First-principles data

Formula & Symmetry & System & Method & Remark & Result & experiment \\
\hline
ThP$_3$ & P6$_3$/mmc & - & r2SCAN & - & density 6.40 g/cm³; cohesive energy 4.76 eV/atom; states at Fermi level 0.38 per eV per atom & - \\
NaMnBi & P4/nmm & - & r2SCAN+rVV10 & - & density-of-states mass of the electrons 2.21 mₑ; electron mass in the lightest direction 1.08 mₑ; electron mass in the heaviest direction 1.10 mₑ; electrons' distance to the next band at their edge 0.00 eV; density-of-states mass of the holes 2.16 mₑ; hole mass in the lightest direction 0.33 mₑ & - \\
ZrAl$_2$Si & I4/mmm & - & r2SCAN & - & density 4.32 g/cm³; energy above competing phases 42 meV/atom; cohesive energy 4.86 eV/atom; states at Fermi level 0.42 per eV per atom & - \\
Na$_3$ScBr$_6$ & P$\bar{3}$1c & - & r2SCAN, of the electrons alone, at long wavelengths & - & refractive index 1.725; birefringence 0.022 & - \\
Ca$_3$LaPd$_4$ & Im$\bar{3}$m & - & r2SCAN & - & energy of formation -0.7 eV/atom & - \\
YRu$_3$B$_2$ & P6/mmm & - & r2SCAN & - & volume 13 Å³/atom & volume 13.13 Å³/atom (diffraction) \\
ZrSb & P6$_3$/mmc & - & r2SCAN & - & volume 26 Å³/atom & - \\
LiZrRuRh & F$\bar{4}$3m & - & r2SCAN+rVV10 & - & volume 15 Å³/atom & - \\
Ra$_3$Mg$_2$Hg & P4/mmm & - & PBEsol & - & volume 41 Å³/atom & - \\
Li$_2$ZrP$_2$ & P$\bar{3}$m1 & temperature: 600, doping: 21 & r2SCAN & - & conductivity mass with 10²¹ electrons per cm³ at 600 K 0.49 mₑ; complexity factor with 10²¹ electrons per cm³ at 600 K 4.5; conductivity mass with 10²¹ holes per cm³ at 600 K 0.41 mₑ; complexity factor with 10²¹ holes per cm³ at 600 K 3.7; two-signed Seebeck coefficient at 600 K 9 μV/K & - \\
La$_9$Zn & P4/mmm & - & r2SCAN & - & density 6.26 g/cm³; cohesive energy 3.74 eV/atom & - \\
cadmium cyanamide & R$\bar{3}$m & - & HSE06 & - & calculated band gap 3.6 eV & - \\
calcium carbonate & P2$_1$ & - & r2SCAN & without LO-TO splitting & top optical phonon 1498 cm-1 & CaCO3 (Pnma): highest zone-centre phonon 1575 cm⁻¹ (298 K, Raman spectroscopy) \\
PaB$_{12}$ & Fm$\bar{3}$m & - & r2SCAN & - & volume 8 Å³/atom & - \\
V3IrBe4 & Im-3m & - & r2SCAN & - & net moment 0.1 μB/atom & - \\
phosphorus triiodide & R$\bar{3}$ & - & r2SCAN+rVV10 & - & energy of formation -0.1 eV/atom & PI3 (hexagonal, P63): formation enthalpy -10.9 kcal/mol, or -0.118 eV/atom (298 K) \\